Calculated properties

Formula  Symmetry  System  measured  Method  Remark  Volume [Å³/atom]
Cd$_{5}$Ba  P6/mmm  -  -  r2SCAN+SOC  -  26.3
MgPbO$_{2}$  Pnma  at 8 GPa  -  r2SCAN  -  13.4
chalcopyrite ZnSnN2  I-42d  at 2.5 GPa  -  PBEsol  -  13.2
Al$_{4}$P$_{2}$AsSb  I$\bar{4}$  -  -  GFN1-xTB (tight binding)  -  22.1
Mg6La4AgAu  Fmm2  -  -  r2SCAN+SOC  -  26.9
Au$_{3}$In$_{2}$Sb$_{5}$  R3m  -  -  PBEsol  doubtful  30.7
Pb$_{2}$Y  P2$_{1}$/m  -  Pb2Y (Cmcm): volume = 27.77 Å³/atom (diffraction)  rev-vdW-DF2  -  29.5
Au$_{3}$AgNb  Cm  -  -  vdW-DF2  -  19.8